{"formula": "tetragonal CoRhNi4Zn2C2", "sg": "I4/mmm, #139", "xc": "HSE06", "mean atomic volume [Å³ per atom]": 10.7}
{"formula": "cubic BaSrScHfO6", "sg": "F-43m, #216", "xc": "SevenNet-0 (machine-learned potential)", "remark": "without LO-TO splitting", "maximum zone-center phonon frequency (no LO-TO splitting) [1/cm]": 723}
{"formula": "tetragonal Ti2Ta5", "sg": "I4/mmm, #139", "case": "-1.2% (100) biaxial strain", "xc": "r2SCAN", "theoretical E_gap [eV]": 0.00}
{"formula": "tetragonal CrPt5", "sg": "P4/mmm, #123", "case": "-0.5% (001) biaxial strain", "xc": "PET-OMat-S (machine-learned potential)", "mean atomic volume [Å³ per atom]": 14.9}
{"formula": "monoclinic CsRbAgBi", "sg": "P21/m, #11", "xc": "rSCAN", "average electron effective mass [m_0]": 0.19}
{"formula": "triclinic C9H8BrNO2", "sg": "P-1, #2", "xc": "HSE06+D3", "theoretical E_gap [eV]": 2.86}
{"formula": "tetragonal Nb4TiC4", "sg": "I4/m, #87", "xc": "r2SCAN", "mean atomic volume [Å³ per atom]": 12.3}
{"formula": "rhombohedral Co2Fe3Ni2", "sg": "R3m, #160", "xc": "PBEsol", "calculated density [g/cm³]": 9.192, "average nearest-neighbor distance [angstrom]": 2.435, "a [angstrom]": 2.448, "c lattice constant [angstrom]": 42.07, "average Fe-site bond length (12 nearest neighbors) [angstrom]": 2.445}
{"formula": "monoclinic Na3TaF8 (sodium octafluorotantalate)", "sg": "C2/c, #15", "case": "at p = 2 GPa", "xc": "PET-OMat-S+D3(BJ) (machine-learned potential)", "mean atomic volume [Å³ per atom]": 12.0, "observed": "Na3TaF8 (C2/c) at ambient pressure: volume = 12.42 Å³/atom (diffraction)"}
{"formula": "monoclinic SnGeSe2", "sg": "C2/m, #12", "case": "+2% uniaxial deformation along [0001], cell otherwise fixed", "xc": "B1WC", "theoretical E_gap [eV]": 0.38}
{"formula": "trigonal BiInF6", "sg": "P3, #143", "xc": "r2SCAN", "calculated density [g/cm³]": 5.516, "average nearest-neighbor distance [angstrom]": 2.129, "a [angstrom]": 5.414, "c lattice constant [angstrom]": 15.57}
{"formula": "cubic NiO (nickel oxide)", "sg": "Fm-3m, #225", "xc": "LDA", "DOS spin polarization near E_F [%]": -10.14}
{"formula": "monoclinic NbCuTe2", "sg": "P21/m, #11", "xc": "r2SCAN", "mean atomic volume [Å³ per atom]": 22.7}
{"formula": "tetragonal TiNbCu4Al2", "sg": "P4/mmm, #123", "xc": "MS0", "remark": "doubtful", "magnetic moment per atom [μB per atom]": 0.14}
{"formula": "hexagonal MnCoGe", "sg": "P63/mmc, #194", "case": "-2.25% uniaxial deformation along [11-20], cell otherwise fixed", "xc": "HSE06", "theoretical E_gap [eV]": 0.00}
{"formula": "Ta5Au3", "sg": "P4/mmm", "xc": "MACE-MPA-0 (machine-learned potential)", "elastic stiffness constant C11 [GPa]": 277.9, "elastic stiffness constant C12 [GPa]": 130.6, "elastic stiffness constant C13 [GPa]": 139.5, "elastic stiffness constant C33 [GPa]": 229.7, "elastic stiffness constant C44 [GPa]": 49.19}